Calculated properties

Within DFT-r2SCAN, tetragonal Cd2 Ge1 P4 Sn1 [I4̄, No. 82] is found to have a shear modulus of 34.8 GPa, a Young's modulus of 89.5 GPa, a Poisson ratio of 0.28, a density of 4.68 g/cm³, a hydrostatic bulk modulus of 69.1 GPa and a universal anisotropy index of 0.68.
Within DFT-r2SCAN, tetragonal Ba1 Co1 Sn3 [I4mm, No. 107] is found to have a shear modulus of 34.0 GPa, a Young's modulus of 84.6 GPa, a Poisson ratio of 0.25, a density of 7.21 g/cm³, a hydrostatic bulk modulus of 55.2 GPa and a universal anisotropy index of 0.08.
Within DFT-r2SCAN, tetragonal Ag4 O5 Te1 [I4/m, No. 87] is found to have a shear modulus of 33.5 GPa, a Young's modulus of 89.6 GPa, a Poisson ratio of 0.34, a density of 7.72 g/cm³, a hydrostatic bulk modulus of 86.7 GPa and a universal anisotropy index of 0.55.
Within DFT-r2SCAN, TmNiAl [P-62m] is found to have a shear modulus of 37.7 GPa, a Young's modulus of 101 GPa, a Poisson ratio of 0.34, a density of 8.16 g/cm³, a hydrostatic bulk modulus of 106 GPa and a universal anisotropy index of 2.4.
triclinic VO₂ (vanadium(IV) oxide) [P1̄, No. 2] was studied in r²SCAN+U, where its shear modulus equals 64.6 GPa, its Young's modulus equals 166 GPa, its Poisson ratio equals 0.29, its density equals 4.11 g/cm³, its hydrostatic bulk modulus equals 121 GPa and its universal anisotropy index equals 0.88. As measured, VO2 (monoclinic M1, P21/c) has a bulk modulus of 194 GPa (single crystal, 300 K, single-crystal XRD equation of state). As measured, VO2 (monoclinic, P21/c) has a density of 4.65 g/cm³ (X-ray density).
trigonal Al1 O3 Sn1 [P3̄1m, No. 162] was studied in DFT-r2SCAN, where its shear modulus equals 49.7 GPa, its Young's modulus equals 131 GPa, its Poisson ratio equals 0.31, its density equals 4.66 g/cm³, its hydrostatic bulk modulus equals 114 GPa and its universal anisotropy index equals 2.4.
Within DFT-r2SCAN, monoclinic B5 Ba1 K1 O9 [P2₁/c, No. 14] is found to have a shear modulus of 22.5 GPa, a Young's modulus of 55.8 GPa, a Poisson ratio of 0.24, a density of 3.09 g/cm³, a hydrostatic bulk modulus of 29.5 GPa and a universal anisotropy index of 2.3.
Within r²SCAN+U, monoclinic Mn5 O8 [C2/m, No. 12] is found to have a shear modulus of 60.5 GPa, a Young's modulus of 161 GPa, a Poisson ratio of 0.33, a density of 4.89 g/cm³, a hydrostatic bulk modulus of 155 GPa and a universal anisotropy index of 2.1. As measured, it has a density of 4.85 g/cm³ (monoclinic, 293 K).